Computed values

We ran HSE06 hybrid DFT on La2TiZnAs2O2 [P-4m2] and found that its calculated E_gap is 0.00 eV.

We ran r2SCAN meta-GGA on substitutional cadmium on the magnesium site (site 2 of 2) in rhombohedral Zn3Mg2SSe4 [R3m, rhombohedral] (1 in every 8 substituted) and found that its lattice parameter a is 4.040 Å, its c lattice constant is 49.94 Å, its ⟨dNN⟩ (dopant site, 4-fold coordination) is 2.613 Å and its change in average atomic volume is 0.493 %.

When orthorhombic In3NP2 [Cmc21, orthorhombic] is calculated with r2SCAN meta-GGA, the cell volume per atom is 21.9 A^3/atom.

We ran r2SCAN meta-GGA on a neutral palladium vacancy defect (site 2 of 5) in tetragonal BiPd14Zr [P4/mmm, tetragonal] (supercell of 32 atoms) and found that its average outward displacement of the defect's nearest neighbors is -0.015 Å and its maximum host-atom displacement is 0.037 Å.

When hexagonal MnSe(11-20) [P63/mmc, hexagonal] (slab thickness = 7.5 Å) is calculated with DFT (PBEsol) (remark: not the ground state), the work function φ is 4.61 eV.

We ran EAM (force field) on monoclinic Cu2Au5(1 1 0) [C2/c, monoclinic] (slab thickness = 8.9 Å) and found that its surface energy σ is 1.54 J/m2.

We ran HSE12s on cubic InZnScY(1 1 0) [F-43m, cubic] (slab thickness = 7.5 Å) and found that its work function φ is 3.88 eV.

When a two-dimensional structure of monoclinic TaHf2S5Te [Cm, monoclinic] (2-layer) is calculated with MS-PBEl, the density of electronic states g(E) within roughly 0.2 eV on either side of the Fermi level is 0.337 states/eV per atom.

We ran HSE12s on the (010) surface of Cd4HgS3Se2 [R3m] (8.4 Å film) and found that its calculated minimum vertical band gap is 2.284 eV.

When CdP2 [Pna21] is calculated with HSE06 hybrid DFT, the calculated widest band gap in the vicinity of the Fermi level is 2.113 eV and the calculated gap between the highest occupied and lowest unoccupied levels is 2.113 eV. As measured, CdP2 (P43212) has a band gap of 2.02 eV (single crystal, 293 K).

We ran PBEsol+SOC on beta-U2N3(0001) (slab thickness = 11.3 Å) and found that its density of electronic states g(E) within roughly 0.2 eV on either side of the Fermi level is 1.301 states/eV per atom, its maximum site-projected spin moment is 1.288 μ_B and its largest absolute orbital contribution to an atom's magnetic moment is 1.304 μ_B.

When monoclinic CdSbP(1 0 0) [C2, monoclinic] (slab thickness = 6.6 Å) is calculated with HISS (remark: doubtful: it includes the strain energy of another functional's geometry), the surface energy σ is 0.68 J/m2.